DFT results

r2SCAN+D4 run on B3 BeSe finished: unit-cell edge length a = 5.144 angstrom; vs measured: a = 5.13 Å (sphalerite)
HSEsol run on AlI3 (P21/c) finished: unit-cell edge length a = 9.686 angstrom, b = 6.192 angstrom, lattice parameter c = 11.999 angstrom, ∠(a, c) = 107.90 deg
r²SCAN run on CsCdInTe3 (C2/c, no. 15) finished: unit-cell edge length a = 12.718 angstrom, b = 12.719 angstrom, lattice parameter c = 24.747 angstrom, ∠(a, c) = 97.40 deg
LAK run on CdCl2 (R-3m) finished: unit-cell edge length a = 3.929 angstrom, lattice parameter c = 17.460 angstrom; vs measured: a = 3.854 Å (CdCl2 type)
revPBE run on CeCoIn5 (P4/mmm, no. 123) finished: unit-cell edge length a = 4.682 angstrom, lattice parameter c = 7.624 angstrom; vs measured: a = 4.62, c = 7.56 Å (powder X-ray diffraction)
r2SCANh run on La4FeSb2Se10 (Pbcm, no. 57) finished: unit-cell edge length a = 15.681 angstrom, b = 7.983 angstrom, lattice parameter c = 13.983 angstrom; vs measured: a = 15.596, b = 7.869, c = 13.96 Å (293 K, diffraction, on the paper's own axes)
r2SCAN+rVV10 run on NaBrO3 (P213, no. 198) finished: unit-cell edge length a = 6.609 angstrom; vs measured: a = 6.733 Å (cubic)
r2SCAN+D3 run on CsCu2I3 (Cmcm, no. 63) finished: unit-cell edge length a = 10.108 angstrom, b = 13.123 angstrom, lattice parameter c = 6.187 angstrom; vs measured: a = 10.505, b = 13.147, c = 6.072 Å (diffraction, on the paper's own axes)